DFT results

PET-OMAD-S (machine-learned potential) gives PbSi<sub>5</sub> (space group P2/m, monoclinic) a formation energy of 0.19 eV/atom.
SCAN gives HfTiSi4 (space group F222) a density of states within about 0.2 eV of the Fermi level of 0.327 states/eV per atom.
LAK predicts that MoReTe<sub>4</sub> (space group P-6m2, hexagonal) has a density of states within about 0.2 eV of the Fermi level of 0.247 states/eV per atom, a spin polarisation near the Fermi level of 99.00 % and a largest spin moment on one atom of 1.237 μB.
PBE+D3(BJ) gives Ca2Mg4AsBi3 (space group Cm) an electron effective mass of 0.05 m_e.
LAK gives Ti<sub>2</sub>Al<sub>3</sub>C<sub>4</sub> (space group P6<sub>3</sub>/mmc, hexagonal) a density of states within about 0.4 eV of the Fermi level of 0.151 states/eV per atom.
vdW-DF-cx gives In2AlGaAs3Sb (space group Amm2) (Amm2 order with 100% unlike pairs) (remark: doubtful: it includes the strain energy of another functional's geometry) a formation energy of -0.22 eV/atom.
WC predicts that ordered Ta<sub>0.5</sub>Nb<sub>0.5</sub>C (space group P-6, hexagonal) has a volume of 12.0 Å³/atom.
DFT-PBE predicts that TiNbSi<sub>4</sub> (space group Amm2, orthorhombic) has a density of states within about 0.2 eV of the Fermi level of 0.413 states/eV per atom.
DFT-PBE gives AlBN<sub>2</sub> (space group P3m1, trigonal) (under an applied pressure of 16 GPa) a calculated band gap of 4.08 eV.
PET-OMat-S (machine-learned potential) gives CsRbSnCl6 (space group F-43m) a lowest optical phonon at the zone centre (negative if imaginary) of 23.76 cm⁻¹.
DFT (LDA) predicts that ScSb<sub>3</sub>SeTe<sub>5</sub> (space group Cm, monoclinic) has a hole mass (harmonic mean over directions) of 0.514 m_e.
MACE-MPA-0 (machine-learned potential) predicts that NbMo<sub>2</sub>WS<sub>8</sub> (space group Imm2, orthorhombic) (remark: doubtful: it includes the strain energy of another functional's geometry) has a formation energy of -0.86 eV/atom.
WC predicts that 211 MAX phase Zr<sub>2</sub>AlC (uniaxially strained by -0.5% along [0001]) has a density of states within about 0.2 eV of the Fermi level of 0.346 states/eV per atom.
DFT-PBEsol gives Sr2TiN2I2 (space group I4/mmm) (at 10 GPa) a lattice constant a of 4.063 Å, a lattice constant c of 16.06 Å, a density of 6.327 g/cm³, a mean distance to the nearest neighbour of 2.433 Å and a mean distance from the I site to its first shell of neighbours of 2.913 Å.
DFT-PBE predicts that InGaAs<sub>2</sub>N<sub>4</sub> (space group P3m1, trigonal) has a density of states within about 0.2 eV of the Fermi level of 0.128 states/eV per atom, a shear modulus (Hill average) of 26.95 GPa, a Young's modulus (Hill average) of 74.69 GPa, an elastic constant C11 of 149.3 GPa, an elastic constant C12 of 131.1 GPa and an elastic constant C13 of 63.04 GPa.
DFT-r2SCAN predicts that α-WP<sub>2</sub> has a volume of 14.7 Å³/atom. Measurements on WP2 (C2/m) find a volume of 14.60 Å³/atom (diffraction).
DFT-PBE gives TiNbAl<sub>6</sub> (space group Cmmm, orthorhombic) (uniaxially strained by -1% along [100]) a lowest optical phonon at the zone centre (negative if imaginary) of 157.9 cm⁻¹.
DFT (LDA) gives Fe<sub>2</sub>Co<sub>2</sub>Ni (space group R3m, rhombohedral) (uniaxially strained by -1.5% along [11-20]) a magnetic moment of 1.62 μB/atom.
DFT-r2SCAN predicts that L12 TiZn3 (space group Pm-3m) (+2% uniaxial strain along [110]) has a density of states within about 0.2 eV of the Fermi level of 0.670 states/eV per atom and a mean Fermi velocity of 3.884 10⁵ m/s.
revPBE gives Na2Cl3 (space group R-3c) a calculated band gap of 0.00 eV.
MACE-MPA-0 (machine-learned potential) predicts that LaAlO3 (space group I4/mcm) has an energy relative to the R-3c structure of 1.00 meV/atom.
WC predicts that Ag2PbO2 (space group C2/c) (remark: doubtful) has a hole mass (harmonic mean over directions) of 1.046 m_e.
DFT-PBE predicts that Sn<sub>5</sub>ZnSSe<sub>5</sub> (space group Pm, monoclinic) has a formation energy of -0.43 eV/atom.
DFT-r2SCAN predicts that SiO<sub>2</sub> (space group Cc, monoclinic) (uniaxially strained by -3.6% along [010]) has a lattice constant a of 5.099 Å, a lattice constant b of 8.299 Å, a lattice constant c of 8.175 Å, a density of 2.311 g/cm³, a mean distance to the nearest neighbour of 1.607 Å and a shortest distance from Si to its first shell of neighbours of 1.601 Å. In the lab, SiO2 (Cc) shows a = 18.49, b = 4.991 Å (single crystal, single-crystal X-ray diffraction, on the paper's own axes). In the lab, unstrained SiO2 (tridymite (monoclinic), Cc) shows a density of 2.27 g/cm³.